Relaxed structures from a DFT study of F on S's site in Sb2S3 (Pnma)

They can include metastable forms and reference structures, such as a clean host or a free molecule. Learned potentials proposed many of the starting structures, and made any amorphous part.

A periodic cell (FS35Sb24, charge +1), relaxed in r2SCAN+rVV10:
60
Lattice="0 0 -11.2231 0 -11.4668 0 -11.522 0 0" pbc="T T T"
Sb -9.57 -6.938 -10.607
Sb -1.874 -6.884 -10.467
Sb -5.787 -6.842 -10.386
S -9.615 -1.413 -10.174
S -5.763 -1.405 -10.167
S -1.949 -1.407 -10.184
S -5.69 -9.206 -9.657
S -9.592 -9.166 -9.531
S -1.949 -9.16 -9.507
Sb -7.699 -2.516 -8.902
Sb -3.844 -2.518 -8.913
Sb -0.016 -2.477 -8.894
S 0 -6.252 -8.767
S -7.641 -6.269 -8.748
S -3.863 -6.248 -8.705
S -7.695 -0.527 -7.354
S -0.01 -0.479 -7.356
Sb 0 -8.292 -7.342
S -3.836 -0.524 -7.341
Sb -7.655 -8.306 -7.163
Sb -3.814 -8.284 -7.172
S -9.606 -3.429 -6.621
S -5.762 -3.448 -6.605
S -1.906 -3.41 -6.589
S -9.59 -7.219 -6
S -1.874 -7.246 -5.966
S -5.76 -7.164 -5.917
Sb -9.618 -1.181 -5.611
Sb -5.779 -1.194 -5.602
Sb -1.942 -1.155 -5.594
Sb -7.661 -4.562 -4.856
Sb -3.836 -4.563 -4.871
Sb -11.509 -4.576 -4.839
S -7.717 -10.029 -4.611
S -3.909 -9.943 -4.522
F -11.022 -9.928 -4.427
S -7.688 -2.302 -3.862
S -3.832 -2.302 -3.872
S -11.516 -2.331 -3.828
Sb -9.626 -8.967 -3.355
Sb -5.851 -8.885 -3.339
Sb -2.111 -8.91 -3.065
S -9.584 -5.237 -3.098
S -5.746 -5.206 -3.112
S -1.921 -5.241 -3.107
S -1.839 -11.032 -1.857
S -9.643 -10.966 -1.825
S -5.803 -10.952 -1.823
Sb -9.586 -3.218 -1.591
Sb -5.739 -3.2 -1.573
Sb -1.901 -3.222 -1.578
S -3.732 -8.11 -1.251
S -7.73 -8.032 -1.076
S -0.007 -8.02 -0.999
S -11.501 -4.301 -0.301
S -7.644 -4.296 -0.303
S -3.826 -4.297 -0.299
Sb -7.694 -10.312 -0.086
Sb -3.888 -10.348 -0.081
Sb -11.51 -10.31 -0.028

A periodic cell (FS35Sb24, charge -1), relaxed in r2SCAN+rVV10:
60
Lattice="0 0 -11.2231 0 -11.4668 0 -11.522 0 0" pbc="T T T"
Sb -9.496 -6.875 -10.404
Sb -5.68 -6.913 -10.394
Sb -1.942 -6.882 -10.377
S -1.95 -1.451 -10.178
S -9.622 -1.425 -10.17
S -5.788 -1.445 -10.166
S -5.664 -9.212 -9.444
S -9.535 -9.124 -9.379
S -1.871 -9.144 -9.399
Sb -3.864 -2.574 -8.918
Sb -7.699 -2.543 -8.909
Sb -0.02 -2.526 -8.92
S -7.602 -6.253 -8.617
S -3.79 -6.268 -8.595
S -11.479 -6.215 -8.639
S -7.691 -0.529 -7.372
S -3.839 -0.548 -7.4
S -0.019 -0.524 -7.386
Sb -11.468 -8.279 -7.298
Sb -3.8 -8.376 -7.058
Sb -7.662 -8.302 -7.114
S -1.92 -3.482 -6.638
S -9.599 -3.41 -6.599
S -5.75 -3.431 -6.617
S -1.803 -7.267 -5.857
S -9.572 -7.2 -5.891
S -5.712 -7.177 -5.864
Sb -1.896 -1.2 -5.656
Sb -9.544 -1.146 -5.611
Sb -5.69 -1.123 -5.609
F -0.977 -10.28 -4.98
Sb -3.881 -4.559 -4.892
Sb -0.028 -4.565 -4.852
Sb -7.691 -4.546 -4.885
S -4.039 -10.064 -4.653
S -7.825 -9.993 -4.541
S -7.698 -2.279 -3.887
S -3.863 -2.31 -3.867
S -0.011 -2.306 -3.847
Sb -1.407 -8.974 -3.512
Sb -5.827 -8.914 -3.458
Sb -9.78 -8.736 -3.187
S -9.594 -5.2 -3.11
S -5.774 -5.196 -3.116
S -1.923 -5.223 -3.118
S -5.743 -10.901 -1.759
S -1.735 -10.916 -1.842
S -9.605 -10.842 -1.782
Sb -9.577 -3.193 -1.583
Sb -5.74 -3.196 -1.584
Sb -1.89 -3.199 -1.611
S -3.766 -7.935 -0.959
S -11.451 -7.956 -0.889
S -7.603 -7.931 -0.873
S -11.496 -4.29 -0.328
S -7.657 -4.308 -0.31
S -3.823 -4.296 -0.325
Sb -3.789 -10.22 -0.106
Sb -11.468 -10.279 -0.039
Sb -7.609 -10.229 -0.019

A periodic cell (FS35Sb24, atomic moments summing to 0.5 μB), relaxed in r2SCAN+rVV10:
60
Lattice="0 0 -11.2231 0 -11.4668 0 -11.522 0 0" pbc="T T T"
Sb -9.597 -6.915 -10.515
Sb -5.768 -6.891 -10.475
Sb -1.917 -6.907 -10.524
S -1.934 -1.416 -10.156
S -9.613 -1.425 -10.15
S -5.782 -1.424 -10.146
S -5.698 -9.179 -9.516
S -9.583 -9.149 -9.455
S -1.898 -9.15 -9.484
Sb -7.695 -2.544 -8.898
Sb -3.843 -2.529 -8.896
Sb -0.013 -2.501 -8.88
S -7.634 -6.245 -8.723
S -3.824 -6.232 -8.728
S 0.001 -6.239 -8.731
S -3.839 -0.525 -7.357
Sb -11.503 -8.26 -7.297
S -7.689 -0.538 -7.345
S -0.006 -0.494 -7.343
Sb -7.649 -8.253 -7.192
Sb -3.818 -8.242 -7.218
S -5.747 -3.454 -6.594
S -1.91 -3.451 -6.596
S -9.6 -3.418 -6.581
S -9.581 -7.189 -5.962
S -5.724 -7.152 -5.914
S -1.875 -7.214 -5.919
Sb -9.58 -1.163 -5.589
Sb -5.748 -1.193 -5.603
Sb -1.911 -1.182 -5.614
Sb -11.512 -4.569 -4.825
Sb -7.665 -4.572 -4.838
Sb -3.826 -4.565 -4.849
F -0.844 -10.124 -4.703
S -7.653 -10.011 -4.561
S -3.936 -10.022 -4.556
S -7.683 -2.298 -3.862
S -11.518 -2.31 -3.825
S -3.843 -2.31 -3.839
Sb -9.588 -8.978 -3.351
Sb -1.942 -9.023 -3.442
Sb -5.791 -8.887 -3.301
S -9.583 -5.228 -3.082
S -5.755 -5.202 -3.089
S -1.909 -5.22 -3.085
S -9.579 -10.954 -1.787
S -1.847 -10.974 -1.827
S -5.762 -10.921 -1.758
Sb -9.579 -3.207 -1.565
Sb -5.736 -3.189 -1.564
Sb -1.893 -3.192 -1.58
S -3.776 -8.03 -1.07
S -11.479 -7.998 -0.992
S -7.681 -8.015 -0.991
S -11.495 -4.288 -0.295
S -7.648 -4.294 -0.288
S -3.817 -4.28 -0.301
Sb -11.496 -10.287 -0.065
Sb -3.817 -10.274 -0.05
Sb -7.658 -10.285 -0.006

A periodic cell (FS35Sb24, charge +1), relaxed in r2SCAN+rVV10 with forces of up to 0.16 eV/Å left:
60
Lattice="0 0 -11.2231 0 -11.4668 0 -11.522 0 0" pbc="T T T"
Sb -0.004 -10.4 -11.175
Sb -5.768 -6.966 -10.626
Sb -9.606 -6.911 -10.38
Sb -1.91 -6.904 -10.366
S -9.626 -1.422 -10.191
S -5.781 -1.412 -10.196
S -1.934 -1.421 -10.191
S -9.634 -9.216 -9.505
S -5.76 -9.165 -9.505
S -1.898 -9.212 -9.506
Sb -7.689 -2.506 -8.911
Sb -3.864 -2.504 -8.914
Sb -0.015 -2.535 -8.925
S -7.779 -6.264 -8.779
S -3.745 -6.261 -8.773
S -11.521 -6.252 -8.658
S -7.691 -0.494 -7.392
S -3.847 -0.496 -7.389
S -0.01 -0.525 -7.397
Sb -7.67 -8.29 -7.199
Sb -3.827 -8.293 -7.207
Sb -11.509 -8.312 -7.145
S -9.595 -3.428 -6.637
S -5.758 -3.405 -6.643
S -1.922 -3.429 -6.634
S -5.751 -7.112 -6.053
S -9.588 -7.187 -5.916
S -1.909 -7.201 -5.908
Sb -9.613 -1.168 -5.647
Sb -5.768 -1.158 -5.635
Sb -1.93 -1.168 -5.643
Sb -11.513 -4.528 -4.882
Sb -7.68 -4.529 -4.866
Sb -3.823 -4.532 -4.863
S -0.021 -10.053 -4.609
S -7.76 -9.953 -4.53
S -3.806 -9.946 -4.536
S -7.67 -2.268 -3.887
S -3.852 -2.268 -3.888
S 0 -2.268 -3.895
Sb -9.668 -8.887 -3.343
Sb -1.89 -8.878 -3.348
Sb -5.776 -8.884 -3.206
S -9.591 -5.174 -3.132
S -5.751 -5.207 -3.122
S -1.912 -5.174 -3.131
S -5.769 -10.952 -1.804
S -9.65 -10.887 -1.754
S -1.878 -10.887 -1.763
Sb -9.582 -3.171 -1.59
Sb -5.74 -3.212 -1.58
Sb -1.901 -3.17 -1.586
S -7.661 -8.029 -1.024
S -3.873 -8.032 -1.036
F -11.521 -8.507 -0.678
S -11.498 -4.274 -0.337
S -7.672 -4.295 -0.321
S -3.799 -4.296 -0.316
Sb -7.693 -10.31 -0.025
Sb -3.828 -10.313 -0.042

A periodic cell (FS35Sb24, charge -1), relaxed in r2SCAN+rVV10 with forces of up to 0.14 eV/Å left:
60
Lattice="0 0 -11.2231 0 -11.4668 0 -11.522 0 0" pbc="T T T"
Sb -0.124 -10.053 -11.094
Sb -1.499 -7.311 -10.608
Sb -5.547 -6.904 -10.46
Sb -9.439 -6.887 -10.323
S -1.973 -1.468 -10.175
S -9.635 -1.416 -10.164
S -5.792 -1.45 -10.172
S -5.748 -9.153 -9.455
S -9.554 -9.178 -9.422
S -2.006 -9.267 -9.199
Sb -3.873 -2.58 -8.913
Sb -7.723 -2.543 -8.921
Sb -0.033 -2.544 -8.925
S -11.466 -6.305 -8.692
S -7.656 -6.222 -8.68
S -3.78 -6.204 -8.729
S -7.705 -0.527 -7.389
S -3.869 -0.548 -7.404
S -0.033 -0.532 -7.394
Sb -3.831 -8.212 -7.287
Sb -11.502 -8.294 -7.123
Sb -7.661 -8.262 -7.062
S -9.622 -3.427 -6.617
S -5.773 -3.442 -6.596
S -1.942 -3.442 -6.618
S -1.896 -7.178 -5.924
S -9.595 -7.124 -5.885
S -5.803 -7.113 -5.865
Sb -1.97 -1.165 -5.654
Sb -9.636 -1.164 -5.635
Sb -5.803 -1.148 -5.628
Sb -7.673 -4.53 -4.857
Sb -3.852 -4.531 -4.862
Sb -0.005 -4.543 -4.831
S -7.651 -10.056 -4.582
S -3.847 -10.086 -4.605
S -0.015 -10.016 -4.573
S -7.699 -2.252 -3.879
S -3.857 -2.272 -3.873
S -0.019 -2.267 -3.872
Sb -5.754 -8.971 -3.399
Sb -1.917 -8.896 -3.331
Sb -9.707 -8.784 -3.254
S -9.606 -5.158 -3.092
S -5.774 -5.177 -3.104
S -1.926 -5.181 -3.101
F -11.472 -8.011 -2.259
S -5.773 -10.965 -1.785
S -1.892 -10.876 -1.72
S -9.755 -10.768 -1.679
Sb -9.609 -3.15 -1.564
Sb -5.751 -3.175 -1.564
Sb -1.915 -3.168 -1.569
S -7.657 -7.992 -0.984
S -3.777 -8.045 -0.94
S -11.514 -4.274 -0.314
S -7.686 -4.272 -0.312
S -3.832 -4.303 -0.327
Sb -3.928 -10.348 -0.067
Sb -7.772 -10.238 -0.031

A periodic cell (FS35Sb24, atomic moments summing to 0.5 μB), relaxed in r2SCAN+rVV10:
60
Lattice="0 0 -11.2231 0 -11.4668 0 -11.522 0 0" pbc="T T T"
Sb -7.723 -10.276 -11.197
Sb -5.748 -6.962 -10.603
Sb -9.583 -6.912 -10.324
Sb -1.891 -6.938 -10.305
S -9.616 -1.395 -10.173
S -5.782 -1.416 -10.178
S -1.943 -1.395 -10.169
S -9.616 -9.206 -9.452
S -5.758 -9.17 -9.493
S -1.906 -9.202 -9.38
Sb -7.685 -2.528 -8.904
Sb -3.866 -2.517 -8.9
Sb -0.018 -2.5 -8.933
S -7.749 -6.262 -8.747
S -3.739 -6.246 -8.738
S -11.508 -6.216 -8.596
S -7.69 -0.509 -7.386
S -3.856 -0.503 -7.387
S -0.012 -0.505 -7.377
Sb -3.799 -8.308 -7.183
Sb -11.492 -8.295 -7.135
Sb -7.676 -8.311 -7.116
S -9.599 -3.412 -6.615
S -5.758 -3.421 -6.611
S -1.928 -3.415 -6.62
S -5.747 -7.103 -6.005
S -9.565 -7.158 -5.896
S -1.903 -7.196 -5.899
Sb -9.622 -1.146 -5.633
Sb -5.79 -1.143 -5.621
Sb -1.951 -1.149 -5.635
Sb -11.518 -4.521 -4.858
Sb -7.681 -4.52 -4.86
Sb -3.84 -4.523 -4.861
S -7.674 -10.01 -4.583
S -3.835 -10.011 -4.585
S -0.015 -9.99 -4.576
S -7.676 -2.256 -3.872
S -3.848 -2.262 -3.869
S -0.004 -2.256 -3.881
Sb -5.771 -8.951 -3.346
Sb -1.88 -8.86 -3.279
Sb -9.717 -8.834 -3.231
S -9.6 -5.162 -3.111
S -5.755 -5.184 -3.107
S -1.906 -5.168 -3.114
F -11.467 -8.263 -1.973
S -9.621 -10.914 -1.773
S -5.765 -10.937 -1.765
S -1.924 -10.934 -1.795
Sb -9.595 -3.155 -1.573
Sb -5.741 -3.182 -1.573
Sb -1.899 -3.158 -1.583
S -7.674 -8.001 -0.961
S -3.835 -8.009 -0.968
S -11.5 -4.252 -0.313
S -7.677 -4.275 -0.313
S -3.801 -4.274 -0.313
Sb -0.037 -10.491 -0.072
Sb -3.878 -10.294 -0.026

A periodic cell (FS35Sb24, charge +1), relaxed in r2SCAN+rVV10 with forces of up to 0.15 eV/Å left:
60
Lattice="0 0 -11.2231 0 -11.4668 0 -11.522 0 0" pbc="T T T"
Sb -7.679 -10.296 -11.22
Sb -3.873 -10.293 -11.209
Sb -9.534 -7.029 -10.528
Sb -2.012 -7.012 -10.544
Sb -5.774 -6.83 -10.372
S -9.621 -1.417 -10.184
S -5.777 -1.415 -10.176
S -1.937 -1.416 -10.185
S -9.618 -9.235 -9.465
S -5.769 -9.161 -9.5
S -1.905 -9.211 -9.457
Sb -7.694 -2.508 -8.894
Sb -3.85 -2.506 -8.891
Sb -0.015 -2.514 -8.914
S -7.683 -6.26 -8.706
S -3.857 -6.252 -8.72
F -11.474 -6.83 -8.609
S -7.694 -0.504 -7.371
S -3.845 -0.501 -7.371
S -0.007 -0.52 -7.373
Sb -11.501 -8.332 -7.186
Sb -7.685 -8.297 -7.184
Sb -3.794 -8.289 -7.199
S -9.596 -3.428 -6.611
S -5.758 -3.423 -6.629
S -1.921 -3.424 -6.614
S -9.615 -7.144 -6
S -1.862 -7.117 -6.04
S -5.743 -7.191 -5.929
Sb -9.61 -1.173 -5.615
Sb -5.773 -1.17 -5.619
Sb -1.934 -1.172 -5.616
Sb -11.51 -4.539 -4.851
Sb -7.676 -4.535 -4.862
Sb -3.826 -4.534 -4.865
S -7.684 -9.985 -4.576
S -3.873 -9.986 -4.582
S -0.023 -10.001 -4.577
S -7.678 -2.277 -3.87
S -3.843 -2.277 -3.871
S 0 -2.277 -3.862
Sb -5.773 -8.822 -3.442
Sb -9.636 -8.903 -3.29
Sb -1.918 -8.916 -3.28
S -9.59 -5.203 -3.113
S -5.75 -5.194 -3.118
S -1.91 -5.209 -3.116
S -9.585 -10.937 -1.798
S -1.957 -10.941 -1.798
S -5.762 -10.794 -1.757
Sb -9.6 -3.207 -1.556
Sb -5.742 -3.215 -1.564
Sb -1.887 -3.215 -1.561
S -0.01 -8.067 -1.054
S -7.787 -7.953 -0.928
S -3.758 -7.947 -0.921
S -11.498 -4.323 -0.299
S -7.666 -4.307 -0.294
S -3.808 -4.317 -0.298
Sb -0.011 -10.345 -0.066

A periodic cell (FS35Sb24, charge -1), relaxed in r2SCAN+rVV10 with forces of up to 0.18 eV/Å left:
60
Lattice="0 0 -11.2231 0 -11.4668 0 -11.522 0 0" pbc="T T T"
Sb -3.839 -10.299 -11.215
Sb -9.39 -7.012 -10.611
Sb -5.617 -6.931 -10.453
Sb -1.708 -6.957 -10.221
S -9.64 -1.458 -10.15
S -5.818 -1.453 -10.154
S -1.952 -1.464 -10.16
S -5.713 -9.225 -9.556
S -2.01 -9.324 -9.547
S -9.636 -9.16 -9.485
Sb -7.714 -2.564 -8.871
Sb -0.031 -2.554 -8.864
Sb -3.879 -2.54 -8.891
S -7.593 -6.296 -8.771
S -3.823 -6.278 -8.703
Sb -0.17 -7.574 -7.671
F -11.232 -5.626 -7.723
S -7.714 -0.541 -7.37
S -3.86 -0.528 -7.371
S -0.013 -0.527 -7.369
Sb -7.67 -8.279 -7.101
Sb -3.871 -8.273 -7.14
S -9.619 -3.414 -6.571
S -5.777 -3.428 -6.632
S -1.928 -3.423 -6.595
S -1.998 -7.094 -5.984
S -5.734 -7.147 -5.897
S -9.387 -7.125 -5.819
Sb -5.787 -1.193 -5.606
Sb -9.598 -1.138 -5.579
Sb -1.925 -1.148 -5.619
Sb -0.004 -4.524 -4.932
Sb -7.733 -4.576 -4.845
Sb -3.855 -4.557 -4.826
S -0.012 -9.996 -4.682
S -7.719 -10.044 -4.647
S -3.847 -10.013 -4.534
S -7.689 -2.281 -3.85
S -3.867 -2.276 -3.854
S -0.027 -2.286 -3.871
Sb -9.621 -8.868 -3.534
Sb -1.86 -8.966 -3.25
Sb -5.726 -8.947 -3.247
S -9.609 -5.182 -3.104
S -5.768 -5.224 -3.088
S -1.938 -5.211 -3.125
S -5.916 -11.004 -1.828
S -1.872 -10.997 -1.81
S -9.607 -10.921 -1.841
Sb -9.61 -3.188 -1.554
Sb -5.751 -3.215 -1.571
Sb -1.918 -3.233 -1.559
S -3.886 -8.135 -1.159
S -7.707 -7.989 -1.011
S 0 -8.039 -1.002
S -11.518 -4.335 -0.31
S -7.686 -4.31 -0.307
S -3.838 -4.32 -0.3
Sb -11.494 -10.325 -0.078
Sb -7.735 -10.347 -0.117

A periodic cell (FS35Sb24, atomic moments summing to 0.5 μB), relaxed in r2SCAN+rVV10 with forces of up to 0.16 eV/Å left:
60
Lattice="0 0 -11.2231 0 -11.4668 0 -11.522 0 0" pbc="T T T"
Sb -3.824 -10.308 -11.197
Sb -9.417 -7.01 -10.598
Sb -1.764 -7.035 -10.409
Sb -5.624 -6.9 -10.438
S -9.641 -1.451 -10.162
S -1.953 -1.457 -10.162
S -5.808 -1.446 -10.17
S -1.942 -9.333 -9.523
S -9.625 -9.193 -9.5
S -5.732 -9.183 -9.49
Sb -7.712 -2.539 -8.882
Sb -3.879 -2.535 -8.894
Sb -0.029 -2.55 -8.868
S -7.662 -6.276 -8.763
S -3.768 -6.281 -8.738
F -11.35 -5.639 -7.872
Sb -0.03 -7.575 -7.479
S -7.709 -0.521 -7.378
S -3.868 -0.525 -7.375
S -0.016 -0.514 -7.373
Sb -7.683 -8.293 -7.209
Sb -3.821 -8.286 -7.18
S -9.616 -3.41 -6.589
S -5.78 -3.432 -6.626
S -1.934 -3.419 -6.603
S -5.749 -7.176 -5.963
S -9.543 -7.168 -5.915
S -1.946 -7.106 -5.926
Sb -5.788 -1.181 -5.614
Sb -1.937 -1.155 -5.622
Sb -9.621 -1.146 -5.609
Sb -7.705 -4.543 -4.851
Sb -0.008 -4.517 -4.88
Sb -3.848 -4.543 -4.845
S -7.694 -10.006 -4.63
S -3.869 -10.023 -4.575
S -0.021 -10.027 -4.615
S -7.693 -2.281 -3.855
S -3.865 -2.275 -3.862
S -0.02 -2.267 -3.864
Sb -9.645 -8.949 -3.377
Sb -5.764 -8.925 -3.357
Sb -1.888 -8.972 -3.263
S -9.612 -5.198 -3.111
S -5.768 -5.219 -3.106
S -1.929 -5.198 -3.117
S -9.566 -10.958 -1.809
S -1.936 -10.994 -1.782
S -5.837 -10.913 -1.797
Sb -9.611 -3.206 -1.557
Sb -5.758 -3.223 -1.574
Sb -1.911 -3.215 -1.554
S -0.003 -8.098 -1.068
S -7.708 -7.989 -0.983
S -3.789 -8.033 -0.982
S -11.518 -4.325 -0.302
S -7.688 -4.324 -0.304
S -3.831 -4.326 -0.304
Sb -11.51 -10.36 -0.045
Sb -7.691 -10.33 -0.044

A periodic cell (FS35Sb24, charge +1), relaxed in r2SCAN+rVV10 with forces of up to 0.13 eV/Å left:
60
Lattice="0 0 -11.2231 0 -11.4668 0 -11.522 0 0" pbc="T T T"
Sb -1.941 -6.926 -10.594
Sb -9.627 -6.88 -10.468
Sb -5.729 -6.835 -10.404
S -9.612 -1.405 -10.197
S -5.795 -1.395 -10.178
S -1.945 -1.401 -10.193
S -5.829 -9.196 -9.665
S -9.576 -9.161 -9.521
S -1.928 -9.152 -9.52
Sb -7.703 -2.521 -8.931
Sb -3.851 -2.503 -8.92
Sb -0.019 -2.469 -8.915
S -11.514 -6.251 -8.767
S -3.884 -6.263 -8.758
S -7.66 -6.248 -8.706
S -7.704 -0.525 -7.356
S -3.84 -0.514 -7.368
S -0.009 -0.473 -7.371
Sb -11.507 -8.289 -7.336
Sb -7.685 -8.287 -7.174
Sb -3.843 -8.306 -7.171
S -9.613 -3.413 -6.609
S -5.756 -3.438 -6.62
S -1.915 -3.422 -6.629
S -9.621 -7.24 -5.967
S -1.915 -7.202 -6.012
S -5.733 -7.162 -5.927
Sb -9.602 -1.159 -5.615
Sb -5.771 -1.184 -5.616
Sb -1.93 -1.169 -5.629
Sb -11.513 -4.576 -4.858
Sb -7.667 -4.561 -4.881
Sb -3.841 -4.55 -4.883
S -3.826 -10 -4.622
S -7.649 -9.956 -4.534
F -0.46 -9.793 -4.39
S -7.691 -2.295 -3.891
S -3.837 -2.293 -3.876
S -0.004 -2.332 -3.844
Sb -5.709 -8.876 -3.364
Sb -1.927 -8.908 -3.335
Sb -9.444 -8.898 -3.078
S -9.584 -5.24 -3.121
S -5.759 -5.199 -3.128
S -1.923 -5.226 -3.118
S -9.693 -11.021 -1.861
S -1.892 -10.941 -1.852
S -5.726 -10.941 -1.835
Sb -9.587 -3.223 -1.588
Sb -5.749 -3.196 -1.588
Sb -1.902 -3.209 -1.614
S -7.802 -8.102 -1.265
S -3.804 -8.017 -1.072
S -11.514 -8.015 -1.017
S -11.501 -4.298 -0.317
S -7.653 -4.293 -0.308
S -3.836 -4.284 -0.318
Sb -7.647 -10.342 -0.101
Sb -3.844 -10.295 -0.092
Sb -0.032 -10.305 -0.049

A periodic cell (FS35Sb24, charge +1), relaxed in r2SCAN+rVV10 with forces of up to 0.25 eV/Å left:
60
Lattice="0 0 -11.2231 0 -11.4668 0 -11.522 0 0" pbc="T T T"
Sb -9.575 -6.965 -10.576
Sb -1.882 -6.903 -10.414
Sb -5.787 -6.846 -10.341
S -9.619 -1.431 -10.156
S -1.945 -1.421 -10.163
S -5.769 -1.42 -10.143
S -5.694 -9.233 -9.662
S -9.61 -9.193 -9.511
S -1.963 -9.195 -9.507
Sb -7.703 -2.526 -8.886
Sb -3.844 -2.522 -8.894
Sb -0.017 -2.494 -8.884
S -7.638 -6.301 -8.719
S -3.877 -6.268 -8.664
S -0.016 -6.282 -8.736
Sb -0.007 -8.317 -7.303
S -7.697 -0.531 -7.341
S -3.836 -0.522 -7.331
S -0.015 -0.485 -7.34
Sb -7.664 -8.35 -7.116
Sb -3.825 -8.315 -7.124
S -9.608 -3.431 -6.595
S -5.76 -3.445 -6.593
S -1.903 -3.407 -6.57
S -1.884 -7.251 -5.95
S -9.603 -7.233 -5.987
S -5.77 -7.187 -5.89
Sb -9.608 -1.173 -5.602
Sb -5.772 -1.193 -5.586
Sb -1.94 -1.146 -5.591
Sb -3.824 -4.557 -4.863
Sb -11.507 -4.574 -4.83
Sb -7.659 -4.561 -4.844
S -7.74 -10.031 -4.61
S -3.927 -9.964 -4.524
F -11.13 -9.878 -4.385
S -7.693 -2.3 -3.855
S -3.83 -2.299 -3.859
S -11.519 -2.329 -3.819
Sb -9.658 -8.964 -3.319
Sb -5.862 -8.887 -3.341
Sb -2.099 -8.93 -3.073
S -9.582 -5.235 -3.088
S -5.745 -5.204 -3.107
S -1.92 -5.244 -3.096
S -1.831 -11.062 -1.875
S -9.65 -10.989 -1.838
S -5.829 -10.962 -1.829
Sb -9.583 -3.22 -1.572
Sb -5.737 -3.206 -1.558
Sb -1.898 -3.229 -1.567
S -3.726 -8.131 -1.273
S -7.748 -8.045 -1.062
S -0.011 -8.042 -0.995
S -11.501 -4.305 -0.285
S -7.645 -4.297 -0.288
S -3.829 -4.297 -0.287
Sb -3.898 -10.361 -0.105
Sb -7.699 -10.327 -0.084
Sb -11.52 -10.34 -0.038

A periodic cell (FS35Sb24, charge -1), relaxed in r2SCAN+rVV10 with forces of up to 0.21 eV/Å left:
60
Lattice="0 0 -11.2231 0 -11.4668 0 -11.522 0 0" pbc="T T T"
Sb -9.607 -6.963 -10.495
Sb -5.687 -6.943 -10.467
Sb -1.909 -6.95 -10.429
S -9.606 -1.484 -10.058
S -1.935 -1.431 -10.063
S -5.752 -1.479 -10.033
S -5.676 -9.234 -9.522
S -9.592 -9.112 -9.259
S -1.866 -9.116 -9.226
Sb -7.684 -2.596 -8.776
Sb -3.814 -2.592 -8.794
Sb -0.024 -2.505 -8.766
S -7.558 -6.241 -8.727
S -3.874 -6.247 -8.658
S -11.505 -6.224 -8.618
Sb -7.667 -8.3 -7.379
Sb -0.057 -8.349 -7.398
S -7.696 -0.559 -7.296
S -11.512 -0.465 -7.282
S -3.825 -0.547 -7.285
Sb -3.778 -8.313 -7.156
S -9.599 -3.383 -6.487
S -5.744 -3.422 -6.507
S -1.895 -3.392 -6.485
S -9.449 -7.11 -6.021
S -1.925 -7.197 -5.899
S -5.752 -7.084 -5.891
Sb -5.759 -1.156 -5.516
Sb -9.605 -1.117 -5.514
Sb -1.969 -1.072 -5.501
Sb -3.787 -4.51 -4.767
Sb -0.001 -4.513 -4.751
F -0.501 -9.947 -4.673
Sb -7.644 -4.526 -4.705
S -7.641 -10.049 -4.629
S -3.746 -10.033 -4.618
S -7.668 -2.239 -3.754
S -3.832 -2.229 -3.785
Sb -6.127 -8.332 -3.691
Sb -9.067 -8.191 -3.721
S -11.502 -2.276 -3.732
Sb -1.857 -9.001 -3.549
S -9.581 -5.152 -2.992
S -1.907 -5.163 -3.004
S -5.712 -5.115 -2.989
S -1.784 -11.009 -1.907
S -9.613 -10.98 -1.838
S -5.814 -10.921 -1.743
Sb -1.879 -3.139 -1.458
Sb -9.571 -3.105 -1.422
Sb -5.72 -3.103 -1.407
S -3.721 -8.029 -0.978
S -7.757 -8.058 -0.862
S -11.487 -8.004 -0.866
Sb -11.475 -10.411 -0.268
Sb -7.747 -10.442 -0.185
S -11.492 -4.261 -0.215
S -7.628 -4.266 -0.216
S -3.797 -4.268 -0.211
Sb -4.001 -10.313 -0.112

A periodic cell (FS35Sb24, charge +1), relaxed in r2SCAN+rVV10 with forces of up to 0.14 eV/Å left:
60
Lattice="0 0 -11.2231 0 -11.4668 0 -11.522 0 0" pbc="T T T"
Sb -1.92 -6.922 -10.58
Sb -9.631 -6.885 -10.464
Sb -5.723 -6.83 -10.388
S -9.609 -1.406 -10.169
S -5.795 -1.392 -10.158
S -1.939 -1.402 -10.167
S -5.811 -9.19 -9.643
S -9.565 -9.161 -9.496
S -1.929 -9.15 -9.503
Sb -7.698 -2.52 -8.905
Sb -3.847 -2.499 -8.898
Sb -0.016 -2.477 -8.89
S -11.516 -6.253 -8.75
S -3.877 -6.259 -8.739
S -7.649 -6.249 -8.692
Sb -11.504 -8.293 -7.32
S -7.693 -0.525 -7.331
S -3.836 -0.514 -7.344
S -0.001 -0.479 -7.346
Sb -7.678 -8.278 -7.156
Sb -3.84 -8.299 -7.164
S -9.606 -3.411 -6.586
S -5.751 -3.442 -6.594
S -1.908 -3.431 -6.607
S -9.624 -7.237 -5.953
S -1.91 -7.213 -5.987
S -5.725 -7.16 -5.906
Sb -9.586 -1.159 -5.587
Sb -5.748 -1.189 -5.591
Sb -1.903 -1.173 -5.606
Sb -7.659 -4.566 -4.858
Sb -3.832 -4.554 -4.856
Sb -11.51 -4.577 -4.841
S -3.847 -10.011 -4.59
F -0.607 -9.989 -4.525
S -7.645 -9.947 -4.503
S -7.686 -2.304 -3.862
S -3.831 -2.302 -3.845
S 0.001 -2.332 -3.826
Sb -1.905 -8.984 -3.373
Sb -5.706 -8.869 -3.321
S -9.581 -5.249 -3.098
S -5.754 -5.204 -3.103
S -1.915 -5.235 -3.097
Sb -9.425 -8.908 -3.043
S -9.679 -11.027 -1.821
S -1.869 -10.965 -1.821
S -5.728 -10.94 -1.808
Sb -9.58 -3.234 -1.572
Sb -5.744 -3.197 -1.571
Sb -1.895 -3.215 -1.594
S -7.802 -8.103 -1.235
S -3.779 -8.03 -1.078
S -11.503 -8.009 -0.973
S -11.497 -4.304 -0.291
S -7.649 -4.296 -0.287
S -3.83 -4.282 -0.296
Sb -7.63 -10.346 -0.058
Sb -3.825 -10.298 -0.081
Sb -0.015 -10.301 -0.006
